Calculated properties

compound, symmetry, case, method, remark, cell volume per atom [Å³/atom], expt.
Hf3ZrSe8, Pmm2, -, SevenNet-0 (machine-learned potential), -, 23.6, -
BiSb₃Te₆, Cm, -, PBE+D3(BJ), -, 31.3, -
Pb2TeS, R-3m, +1% uniaxial strain along [11-20], MACE-MPA-0 (machine-learned potential), -, 31.4, -
IrCoNiSi₆, I4mm, -, DFT-PBE, -, 13.9, -
In₂GaAlSb₄, P-4m2, -, DFT-PBEsol, -, 31.6, -
β-SnTe, -, -, DFT (r2SCAN), -, 32.3, volume = 31.11 Å³/atom (diffraction)
Li4AgF5, C2/m, -0.75% biaxial strain in the (001) plane, DFT-PBEsol, -, 9.7, -
Hf₂Zr₃S₁₀, I4/mmm, -, MACE-MPA-0 (machine-learned potential), -, 20.4, -
GaAl2, I4/mmm, -, MS2, -, 16.6, -
SiSn, R3m, -, DFT-PBEsol, -, 26.8, -
HfWO₄, Cmmm, under uniaxial strain of -3% in the [001] direction, PET-MAD-S 1.6 (machine-learned potential), -, 11.8, -
ferroelectric LiNbO₃, R3c, under uniaxial strain of -1.6% in the [0001] direction, DFT-PBEsol, -, 10.4, "unstrained LiNbO3 (R3c): volume = 10.62 Å³/atom (293 K, diffraction)"
Fe5ZnO8, F-43m, -, DFT-PBEsol, not the ground state, 9.4, -
GaAl₇N₈, P3m1, -, DFT-PBEsol, -, 10.6, -
ErMn₁₂C₆, R-3m, -, DFT-PBE, -, 9.8, -
TaWAl₆, P-6m2, -, EAM (force field), -, 16.9, -
Li₂AgAlN₂, Pmn2₁, -, PET-MAD-S 1.6 (machine-learned potential), -, 10.5, -
Sn₃Ge₂, P4/mbm, -, DFT (r2SCAN), -, 24.0, -
MnFeNi, Cm, under uniaxial strain of -0.75% in the [010] direction, MEAM (force field), -, 11.7, -
CoCu₂Al₃, Fmm2, -, DFT-PBE, -, 13.8, -
Fe₃CdSn, R3m, under biaxial strain of -0.75% in the (0001) plane, PET-OMat-S (machine-learned potential), -, 15.8, -
low quartz (SiO₂), -, -, rigid-ion Morse (force field), -, 12.7, volume = 12.58 Å³/atom (diffraction)
BaMnO₂, R-3m, -, PET-OMat-S (machine-learned potential), -, 16.1, -
GaAl₂N₃, Pm, -, DFT-PBE, -, 11.0, -